tetragonal ordered Sr$_{0.5}$Ba$_{0.5}$TiO$_3$ (#123), under biaxial strain of -1% in the (001) plane
functional: r2SCAN+D3(BJ)
average volume per atom: 12.1 Å³ per atom

monoclinic Pt$_3$PdGe$_4$ (#6), +1% uniaxial strain parallel to [010]
functional: DFT (r2SCAN)
average volume per atom: 16.4 Å³ per atom

orthorhombic ordered Zr$_{0.5}$Ti$_{0.5}$C (#59)
functional: PET-OMAD-S (machine-learned potential)
remark: doubtful: it relaxed to a cell whose proportions differ from the given one's by over 8%
average volume per atom: 11.1 Å³ per atom

cubic Mo$_6$Ni$_6$C (#227)
functional: DFT-PBE
average volume per atom: 12.4 Å³ per atom

cubic Co (#225)
functional: DFT (r2SCAN)
average volume per atom: 10.9 Å³ per atom
experiment: volume 11.13 Å³/atom (291 K, diffraction)

rhombohedral In$_2$PBi (#160)
functional: PET-MAD-S 1.6 (machine-learned potential)
average volume per atom: 31.6 Å³ per atom

rhombohedral BaSrNBr (#160)
functional: revTPSS
average volume per atom: 27.1 Å³ per atom

W3Mo2Si10 (C2/m)
functional: PET-OMat-S (machine-learned potential)
average volume per atom: 13.6 Å³ per atom

tetragonal In$_5$AlP$_6$ (#115), at 3 gigapascals
functional: DFT-PBEsol
average volume per atom: 23.5 Å³ per atom

SiPS3 (Pc)
functional: r2SCAN+rVV10
average volume per atom: 23.3 Å³ per atom

trigonal ordered Al$_{0.25}$Ga$_{0.75}$N (#156), -1.5% uniaxial strain parallel to [11$\bar{2}$0]
functional: DFT (r2SCAN)
average volume per atom: 11.0 Å³ per atom

rhombohedral ordered HgS$_{0.5}$Se$_{0.5}$ (#160)
functional: DFT (LDA)
average volume per atom: 26.4 Å³ per atom